First-principles data

- CrCs₄Te₄ [No. 121], (110) surface, thickness t = 10.6 Å: BEEF-vdW EA 3.2 eV
- Cu₂Mg [No. 194], (10-10) surface, thickness t = 12.8 Å: DFT-HSE06 vacuum work function 3.7 eV
- platinum ditelluride [No. 205], V(Te)× center, platinum-rich, 24 atoms/cell: revTPSS (remark: doubtful: it includes the strain energy of another functional's geometry) E_form 1.6 eV
- HgCdMg₂SeTe₃ [No. 6]: DFT-r2SCAN electron band mass 0.14 m₀
- Ba2SrAg [Pnma]: r2SCAN+rVV10 DOS within ~0.4 eV of EF 1.153 states/eV per atom
- A15 PtNb₃ [No. 223]: DFT-PBEsol lattice parameter a 5.132 Å; vs measured: a = 5.156 Å (diffraction)
- InNi₂PdSb [No. 156], (11-20) surface, thickness t = 6.3 Å: r2SCAN+rVV10 DOS within ~0.2 eV of EF 0.636 states/eV per atom
- AuPtSr₂N [No. 123], V(Au)× center, 30-atom simulation cell, with respect to the elemental phases: PET-OMat-S (machine-learned potential) E_form 1.2 eV
- HgNaPS₄ [No. 82], (100) surface, thickness t = 9.5 Å: DFT-HSE06 (remark: doubtful: the cells may differ in a second way, such as a distortion that only some of them made, so their differences needn't come from the stated change) valence band maximum below the vacuum level 6.4 eV
- Cu₄Ca₃ [No. 148], Ag(Cu) center (site 1 of 3), site fraction 1/16: DFT-PBEsol substitution energy -0.4 eV
- 4H-Ag [P63/mmc], (10-11) surface, 11.4 Å film: rVV10 (remark: doubtful: it includes the strain energy of another functional's geometry) surface energy 1.1 J m⁻²; vs measured: Ag (phase not stated): mean surface energy 1.12 J/m² (at melting point)
- NaCsPH [No. 156]: DFT-HSE06 V/N 28 Å³ per atom